Calculated properties

compound & space group & case & method & remark & result & experiment \\
\hline
Cs$_{2}$AuBrF$_{8}$ & No. 71 & - & r²SCAN+rVV10 & - & magnetic moment 0.00 μB/atom & - \\
Cs$_{2}$PtPo$_{2}$ & No. 71 & - & r²SCAN+rVV10 & - & crystal density 7.32 g cm⁻³; energy relative to competing phases -13 meV per atom; cohesive energy (E$_{coh}$) 3.31 eV per atom & - \\
PaCo3B2 & P6/mmm & - & r2SCAN & - & magnetic moment 0.12 μB/atom & - \\
scheelite-type NaIO$_{4}$ & No. 88 & - & G0W0 with the Bethe-Salpeter equation (from r²SCAN) & - & theoretical E$_{g}$^opt (G0W0+BSE) 3.60 eV; lowest direct exciton energy (G0W0+BSE) 3.61 eV; theoretical binding energy of the exciton associated with the optical gap 1.43 eV & - \\
Cs2TlBiCl6 & Fm-3m & - & r2SCAN & - & magnetic moment 0.00 μB/atom & - \\
CsB$_{2}$F$_{7}$ & No. 44 & - & PBE & - & formation energy from the elements -2.94 eV per atom & - \\
NbSbTe$_{2}$ & No. 164 & - & r²SCAN+rVV10 & the magnetic order is undecided & largest local moment 0.40 Bohr magnetons; saturation magnetic polarisation J$_{s}$ 0.00 T; unsigned degree of spin polarisation at E$_{F}$ 0.0 %; energy change from FM to the most stable non-FM ordering -1 meV per magnetic atom & - \\
CaMgPd$_{3}$Be & No. 166 & - & a learned potential, on a structure that the potential relaxed and DFT didn't & - & MLIP-relaxed volume (no DFT relaxation) 16.02 Å³ per atom; MLIP formation energy (MLIP-relaxed structure, no DFT relaxation) -0.583 eV per atom; MLIP energy above competing phases (MLIP-relaxed structure, no DFT relaxation) 104 meV per atom & - \\
BaAgCuS$_{2}$ & No. 129 & - & r2SCAN & - & volume per atom 20.9 Å³ per atom & - \\
H$_{4}$P$_{2}$O$_{7}$ & No. 1 & - & r²SCAN+rVV10 & - & volume per atom 11.8 Å³ per atom & - \\
orthorhombic perovskite LaMnO$_{3}$ & - & - & r²SCAN+rVV10 & - & formation energy from the elements -3.08 eV per atom & formation enthalpy = -1425 kJ/mol (298.15 K, experimental standard enthalpy) \\
KCr(SO$_{4}$)$_{2}$ & No. 147 & - & HSE06 & - & decrease in HSE06 E$_{g}$ on switching to the FM configuration 0.04 eV; HSE06 band gap in the ferromagnetic state 5.03 eV & - \\
LiWF$_{4}$ & No. 65 & - & r²SCAN+U & - & formation energy from the elements -2.71 eV per atom & - \\
YbScNiSi$_{2}$ & No. 12 & - & r2SCAN & - & magnetic moment 0.00 μB/atom & - \\
Ba$_{2}$MnUO$_{6}$ & No. 225 & transition: Curie & r²SCAN+U fit to orders & - & θ$_{CW}$ (fit to energies of magnetic configurations) 56 K; width of the magnon spectrum from mapping the energies of magnetic orders onto a spin model 11 meV & Curie-Weiss temperature = -5 K ((NH4)3FeF6 type, fit from 77 to 1200 K, magnetic susceptibility) \\
ZnMnO$_{3}$ & No. 161 & - & PBE & - & theoretical band gap 0.80 eV & - \\
Tl$_{3}$AsO$_{4}$ & No. 121 & - & r²SCANh & - & formation energy from the elements -1.07 eV per atom & - \\
Li$_{2}$MnBN$_{4}$ & No. 82 & - & PBE & - & formation energy from the elements -0.35 eV per atom & - \\
NbV$_{2}$O$_{6}$ & No. 7 & - & r²SCAN+U & - & crystal density 5.02 g cm⁻³; energy relative to competing phases 4 meV per atom & - \\
TlFeCl$_{3}$F & No. 38 & - & r²SCAN+U+rVV10 & - & largest local moment 3.88 Bohr magnetons; saturation magnetic polarisation J$_{s}$ 0.00 T; energy change from FM to the most stable non-FM ordering -143 meV per magnetic atom & - \\
BaMg2AgIn & I4mm & - & r2SCAN & - & theoretical band gap 0.00 eV & - \\
PbBiU$_{4}$N$_{4}$ & No. 123 & - & HSE06 & - & theoretical band gap 0.00 eV & - \\
CdZnCl$_{4}$ & No. 31 & - & r²SCAN+rVV10 & - & volume per atom 23.8 Å³ per atom & - \\
Na2HgSe4 & I-42d & - & r2SCAN & - & volume per atom 26.1 Å³ per atom & - \\